crystal	symmetry	system	method	remark	result	experimental value
α-scandium	-	-	revPBE+D3	-	V/N 23.1 Å3/atom	volume = 25.00 Å³/atom (diffraction)
Co3LuB2	P6/mmm	-	r²SCANh	-	spin magnetic moment of Co 1.16 μ_B	-
Cr2Sr3O8	R-3m	-	BLYP	-	spin magnetic moment of Cr 0.73 μ_B	-
ZrCuCsS3	Cmcm	-	B3LYP	-	theoretical smallest direct band-gap energy E_g,dir 2.00 eV	band gap = 1.42 eV (diffuse reflectance)
cadmium stannate	Pbam	-	r²SCAN0	-	theoretical smallest direct band-gap energy E_g,dir 3.32 eV	-
BaPd(IO3)4	P1	-	B3LYP	-	theoretical band gap 4.08 eV	band gap = 1.97 eV (UV-vis diffuse reflectance)
GaMnNi2	Fm-3m	-	HSE06 hybrid DFT	-	formation enthalpy -0.47 eV atom⁻¹	formation enthalpy = -119.2 kJ/mol (298 K, direct reaction calorimetry)
lithium metagermanate	Cmc21	-	r²SCAN+rVV10	without LO-TO splitting	ω_max(Γ) 813 cm⁻¹	-
alpha-sodium tetraborate	-	-	PBE0	-	formation enthalpy -2.46 eV atom⁻¹	formation enthalpy = -786.4 kcal/mol, or -2.623 eV/atom (β, triclinic)
Heusler Rh2MnGe	Fm-3m	-	BEEF-vdW	-	V/N 14.2 Å3/atom	-
palladium(II) selenide	P42/mbc	-	HSE06 hybrid DFT	-	theoretical band gap 0.95 eV	PdSe (P42/m): band gap = 0.2 eV (thermal gap)
B1 yttrium antimonide	-	-	BEEF-vdW	-	length of lattice vector a 6.232 Å	a = 6.165 Å (single crystal, 293 K, single-crystal X-ray diffraction)
olivine-type Mg2GeSe4	-	-	DFT (PBE)	-	V/N 24.7 Å3/atom	-
MgB4	Pnma	-	HSE06 hybrid DFT	-	formation enthalpy -0.15 eV atom⁻¹	formation enthalpy = -105.1 kJ/mol (298 K)
phenakite-type FLiBe	-	-	DFT-LDA	-	V/N 10.1 Å3/atom	volume = 10.82 Å³/atom (diffraction)
2H-tin disulfide	P-3m1	using the r2SCAN-rVV10 relaxed structure	HSE06, changed by as much as spin-orbit coupling changes the semilocal one	-	theoretical band gap 2.32 eV	band gap = 2.22 eV (single crystal, n-type, grown by chlorine vapor transport)
Tl-2212 (Tl-2212)	-	-	HSE06 hybrid DFT	-	formation enthalpy -1.53 eV atom⁻¹	-
Tl2SnS3	C2/m	-	HSE06 hybrid DFT	-	theoretical smallest direct band-gap energy E_g,dir 1.81 eV	band gap = 1.44 eV (monoclinic)
orthoferrite ytterbium ferrite	-	-	HSE06 hybrid DFT	-	V/N 11.0 Å3/atom	volume = 11.01 Å³/atom (diffraction)
TmPO4	I41/amd	-	rVV10	-	G (polycrystalline average) 70.1 GPa; orientation-averaged Young's modulus 183 GPa; ν (polycrystalline) 0.303; second-order elastic constant C11 294 GPa; second-order elastic constant C12 31.6 GPa; second-order elastic constant C13 100 GPa	Young's modulus = 162 GPa (polycrystal, 98% dense), Poisson's ratio = 0.303 (polycrystal, 98% dense)
covellite copper(II) sulfide	P63/mmc	-	BEEF-vdW	without LO-TO splitting	ω_max(Γ) 431 cm⁻¹	CuS (P63/mmc): highest zone-centre phonon = 475 cm⁻¹ (film, Raman spectroscopy)
sodium triborate	P21/c	-	r²SCANh	-	formation enthalpy -2.58 eV atom⁻¹	formation enthalpy = -2299.1 kJ/mol (monoclinic, 298 K)
ceria (CeO2)	Fm-3m	-	r²SCAN+D4	-	maximum phonon frequency at Γ with the non-analytical term correction 546 cm⁻¹; longitudinal-optical (LO) phonon frequency at the Brillouin zone center 546 cm⁻¹	zone-centre LO phonon = 597 cm⁻¹ (fluorite)
spinel cadmium chromium selenide	Fd-3m	r²SCAN-relaxed geometry	r²SCAN with independent particles and HSE06's gap	at long wavelengths	n 2.97; refractive index anisotropy (Δn) 0.000	refractive index = 3.02 (spinel, 298 K)
strontium tetraborate	Pmn21	-	HSE06 hybrid DFT	-	theoretical smallest direct band-gap energy E_g,dir 9.57 eV	-
Ru2MnGe	Fm-3m	-	r²SCAN0	-	spin magnetic moment of Mn 3.92 μ_B	ordered moment = 3.8 μB (for Mn, neutron diffraction)
monoclinic lanthanum phosphate	-	-	revPBE	-	G (polycrystalline average) 41.4 GPa; orientation-averaged Young's modulus 108 GPa; ν (polycrystalline) 0.301; second-order elastic constant C11 207 GPa; second-order elastic constant C12 67.8 GPa; second-order elastic constant C13 66.8 GPa	shear modulus = 52 GPa (monazite), Young's modulus = 133 GPa (monazite), Poisson's ratio = 0.28 (monazite)
zirconium nickel tin half-Heusler	-	-	rVV10	-	second-order elastic constant C33 222 GPa; second-order elastic constant C44 65.2 GPa; second-order elastic constant C66 65.2 GPa	-
DyFeO3 orthoferrite	-	-	PBE0	4f levels left out	theoretical band gap 4.40 eV	DyFeO3 (Pnma): band gap = 2.1 eV (nanostructure)
half-Heusler SnPdHf	-	-	optB86b-vdW	-	theoretical smallest direct band-gap energy E_g,dir 1.26 eV	-
pyrochlore yttrium dititanate	-	-	LAK	-	V/N 12.0 Å3/atom	volume = 11.70 Å³/atom (293 K, diffraction)
sodium indate	R-3m	-	DFT (PBE)	-	formation enthalpy -1.62 eV atom⁻¹	-